## CaCNSb (R3m, no. 160), at 1.5 gigapascals
PBEsol results
remark: without LO-TO splitting
maximum zone-center phonon frequency (no LO-TO splitting): 1731 cm-1

## SrPb (Cmcm, no. 63)
PBEsol results
average volume per atom: 35.4 A^3/atom
experiment: volume = 35.66 Å³/atom (diffraction)

## MgCoO2 (Pmn21, no. 31)
HSE03 results
maximum spin magnetic moment on a single atom: 2.664 Bohr magnetons

## TaWSSe3 (P3m1, no. 156), ε_biax = +1.5% in the (0001) plane
PBE+D3(BJ) results
lattice parameter a: 3.368 Å
c lattice constant: 12.49 Å
density: 8.572 g/cm³
nearest-neighbor distance averaged over all atoms: 2.534 Å
shortest W–neighbor distance in the first coordination shell: 2.446 Å
first-shell W bond distance (max.): 2.563 Å

## Na2MnGeO4 (Pc, no. 7)
PBE+U results
net spin moment: 0.62 μB per atom

## Mg4TiSnO8 (F-43m, no. 216), sheared by +3% between the [110] and [001] axes
PBE results
computed VBM–CBM gap: 2.98 eV

## Fe2CoNi (P4/mmm, no. 123), biaxially strained by -2.25% in the (001) plane, cell otherwise fixed
PBE results
density of states within about 0.2 eV of the Fermi energy: 1.203 states/eV per atom
mean Fermi velocity ⟨vF⟩: 2.343 10⁵ m/s
spin polarization near the Fermi level: -76.43 %
maximum spin magnetic moment on a single atom: 2.687 Bohr magnetons
mean in-plane stress σ∥ (positive = tensile): -9.883 GPa

## HfZrO4 (Pc), at 16 GPa
GLLB-SC results
remark: doubtful
CBM effective mass: 0.99 m0

## Ba2PbTi3O9 (P4/mmm, no. 123), at 5 gigapascals
r2SCAN results
lattice parameter a: 3.946 Å
c lattice constant: 11.82 Å
density: 6.939 g/cm³
nearest-neighbor distance averaged over all atoms: 2.129 Å
mean distance between the titanium site and the 6 closest atoms: 1.972 Å

## PtNiSi2 (Pmc21)
SevenNet-l3i5 (machine-learned potential) results
average volume per atom: 13.7 A^3/atom

## SiS2 (silicon(IV) sulfide) (Pa-3, no. 205)
r2SCAN+D3(BJ) results
remark: doubtful: it includes the strain energy of another functional's geometry
ΔEf: -0.31 eV per atom
experiment: SiS2 (Ibam): formation enthalpy = -250.6 kJ/mol, or -0.8658 eV/atom (298 K)

## ordered Bi2Se0.75S0.25 (P3m1, no. 156)
LDA results
density of states within about 0.4 eV of the Fermi energy: 0.411 states/eV per atom